GGA-PBE run on intermetallic NbMoAl4 (space group F222) finished: volume = 16.1 Å³/atom
PET-MAD-S 1.6 (machine-learned potential) run on 27R-CSi (space group R3m), (0001)-plane biaxial strain: +2% finished: volume = 10.7 Å³/atom; vs experiment: unstrained CSi (27-layer polytype, R3m): volume 10.34 Å³/atom (diffraction)
GGA-PBEsol run on intermetallic CaCu5 (space group P6/mmm), (0001)-plane biaxial strain: +1.5% finished: volume = 14.8 Å³/atom
PBE+D3(BJ) run on LiBiCl4 (lithium bismuth chloride) (space group C2/m) finished: volume = 25.6 Å³/atom